DFT results

Formula; Space group; System; Method; Remark; Calculated band gap [eV]; expt.
ScHfTaO6; P42nm; +1.5% uniaxial strain along [100]; GW (G0W0@r²SCAN); -; 5.17; -
CuPtAg; P4/nmm; lattice fixed to that of CoPtCu; HSE06; -; 0.00; -
Ir4Co; R-3m; -; HISS; -; 0.00; -
InAg2; Immm; -; HSE06; -; 0.00; -
Sn2Ni; Pnnm; -; AM05; -; 0.00; -
Sc2Sr3O6; I4/mmm; (001) in-plane biaxial strain of -1.2%; HSE06; -; 4.00; -
cubic TaKO3; -; initially P4mm; DSH; -; 4.22; band gap = 3.5 eV (perovskite)
ordered Ta0.5Nb0.5CoSi; P-4m2; -; PBEsol; -; 0.97; -
ordered Cd0.25Zn0.75O; R3m; -; LDA; doubtful: the gap is so narrow that the bands may be crossed or inverted; 0.11; Cd0.25Zn0.75O (alloy, P63mc): band gap = 2.46 eV (film, near-band-edge luminescence)
AuAgNi2; P2/m; -; HSE06; doubtful: the cell isn't fully relaxed; 0.00; -
MgS2; Pa-3; (001) in-plane biaxial strain of +2%; r²SCAN0; -; 4.54; -
PtRu; P4/mmm; -; SCAN; -; 0.00; -
AgLaSrSe3; C2/m; -; r2SCAN; -; 1.28; -
Pd3Ge; I4/mcm; -; r2SCAN; -; 0.00; -
InAuI4; I-4; -; r2SCAN; -; 1.88; -
Zn2BeMgSe4; R3m; -; LMBJ; -; 3.17; -
chalcopyrite-type CuPN2; -; (110) in-plane biaxial strain of -0.8%; CAM-B3LYP; -; 6.56; -
SrCa3Mg6Ga2; R3m; -; vdW-DF; -; 0.00; -
HgAgCuSiSeTe3; P1; -; HSE06; -; 0.81; -
ordered Sr0.5Ca0.5PdO3; Amm2; -; DD-PBE0; -; 1.88; -
Ca4AuZn; P4/mmm; -; optB88-vdW; -; 0.00; -
ordered Mg0.5Cd0.25Zn0.25Se; P-42m; -; r²SCAN+D3(BJ)-ATM; -; 2.27; -
BeZnS2; R3m; +1.6% biaxial strain in the (0001) plane; DD-RSH-CAM; -; 4.57; -
AlKS2; R-3m; -; WC; -; 2.62; -